compound & space group & method & volume [Å³/atom] & lab value \\
\hline
Sn3S2Se4 & P-3m1 & rVV10 & 25.9 & - \\
beta-PbO2 & - & HSE06 & 13.9 & volume 13.88 Å³/atom (diffraction) \\